Calculated properties

formula	space group	case	experimental value	theory	remark	cell volume per atom [A^3/atom]
TiWO5	Pmn21	-	-	PBE	-	13.5
WNb	Pm-3m	-	-	SCAN	-	16.6
SnTiBa2O6	P4/mmm	under biaxial strain of -1% in the (110) plane	-	r²SCAN	-	13.3
VS2	P-3m1	-	-	LDA	-	15.5
B2NSb	P3m1	-	-	PET-OMat-S (machine-learned potential)	-	12.0
GeSb2Te4	R3m	-	-	rev-vdW-DF2	-	31.2
Al4P2AsSb	Pmm2	at 1.5 GPa	-	GFN1-xTB (tight binding)	-	21.7
GaInO3 II	-	at 3 GPa	GaInO3 (P63/mmc) at ambient pressure: volume = 11.42 Å³/atom (diffraction)	PET-MAD-S 1.6 (machine-learned potential)	-	11.3
Sn2HfPb3O9	Cmmm	-	-	BLYP	-	15.0
2H-AlCuO2	P6_3/mmc	-	volume = 9.99 Å³/atom (diffraction)	PBE	-	10.3
InS	P-6m2	-	InS (Pnnm): volume = 23.29 Å³/atom (diffraction)	PBE+D3(BJ)	-	26.2
zinc-blende TaC	-	-	TaC (Fm-3m): volume = 11.04 Å³/atom (diffraction)	RPBE	-	14.3
In2Sc2As3N	I4/mmm	-	-	PBEsol	-	19.4
TaLuO4	P-4m2	at 3 GPa	TaLuO4 (P2/c) at ambient pressure: volume = 11.92 Å³/atom (diffraction)	PBE	-	11.1
Co3Fe	Cmmm	under biaxial strain of -1.2% in the (001) plane	-	MACE-MPA-0 (machine-learned potential)	-	11.1
L10 PtNi	-	antiferromagnetic order between adjacent (001) planes	-	RPBE	doubtful: the cell isn't fully relaxed	13.6